Calculated properties

| Compound | Space group | System | experiment | Theory | Remark | Volume [Å³/atom] |
|---|---|---|---|---|---|---|
| orthorhombic Co$_{3}$Ba$_{2}$S$_{5}$ | Cmmm, orthorhombic | - | - | hybrid DFT (HSE06) | not the ground state | 24.7 |
| tetragonal ordered Mg$_{0.5}$Zn$_{0.5}$O | P$\bar{4}$m2, tetragonal | at p = 10 GPa | - | rigid-ion Morse (force field) | - | 11.2 |
| TiNbMoAl | P4mm | - | - | MACE-MPA-0 (machine-learned potential) | - | 16.6 |
| beta-cristobalite SiO$_{2}$ | I$\bar{4}$2d, tetragonal | - | SiO2 (P3221): volume = 12.54 Å³/atom (diffraction) | vdW-DF-cx | - | 14.4 |
| tetragonal Li$_{2}$CsTeCl | I4mm, tetragonal | - | - | DFT (r2SCAN) | - | 29.4 |
| monoclinic ordered MgS$_{0.25}$Te$_{0.75}$ | Cm, monoclinic | biaxially strained by +2% in the (001) plane | - | DFT (LDA) | - | 30.3 |
| hexagonal NiScGe | P$\bar{6}$2m, hexagonal | - | - | DFT (r2SCAN) | - | 15.3 |
| cubic InSc$_{3}$O | Pm$\bar{3}$m, cubic | - | - | DFT (LDA) | - | 16.3 |